Task: estimate the DFT-HSE06 result for YSAt (space group P21/m) (on the lattice of BiSAt).
Answer: calculated lowest direct band-gap energy E$_{dir}$ 3.946 eV

Q: What does SCAN give for tetragonal ordered TaIn$_{0.5}$Al$_{0.5}$ (space group No. 119) (at the lattice parameters of Zr$_2$InAl)?
A: The average DOS within approximately ±0.2 eV of the Fermi level is 0.793 states/eV per atom and the average Fermi velocity is 3.739 10⁵ m/s.

Q: What does DFT-PBEsol give for BeZnGe2N4 (space group I-4) (at 4.5 GPa)?
A: The cell volume per atom is 10 Å³ per atom.

Q: What does MACE-MPA-0+D3(BJ) (machine-learned potential) give for Cs3AgAuI (space group I4/mmm)?
A: The compression modulus is 12 GPa.

Q: What does DFT (LDA) give for LaAu2Pt3 (space group Cmmm)?
A: The average DOS within approximately ±0.2 eV of the Fermi level is 0.544 states/eV per atom.

Q: What does SevenNet-l3i5 (machine-learned potential) give for trigonal InAl$_5$As$_3$P$_3$ (space group No. 156)?
A: The cell volume per atom is 23 Å³ per atom.

Q: What does DFT-r2SCAN give for tetragonal K$_2$MgSiS$_4$ (space group No. 121)?
A: The directional harmonic mean hole mass ⟨1/m$_h$*⟩⁻¹ is 1.408 m_e and the ω$_{max}$(Γ) of the simulation cell is 512.6 cm⁻¹.

Task: estimate the AM05 result for Sc2In2S (space group R-3m).
Answer: formation enthalpy -0.9 eV per atom

Task: estimate the BEEF-vdW result for rhombohedral ScAlNAs (space group No. 160).
Answer: average DOS within approximately ±0.2 eV of the Fermi level 0.123 states/eV per atom

Task: estimate the DFT-PBEsol result for monoclinic CaC$_2$N$_2$Se$_2$ (space group No. 15) (ε_[010] = +1.2%, uniaxial) (remark: without LO-TO splitting).
Answer: maximum zone-center phonon frequency (no LO-TO splitting) 2021 cm⁻¹

Task: estimate the WC result for trigonal RbLiZnO$_2$ (space group No. 156).
Answer: formation enthalpy -1.6 eV per atom

Q: What does MACE-MPA-0 (machine-learned potential) give for 2H delafossite cuprous aluminate?
A: The cell volume per atom is 10 Å³ per atom.
Measurements on CuAlO2 (P63/mmc) find a volume of 9.99 Å³/atom (diffraction).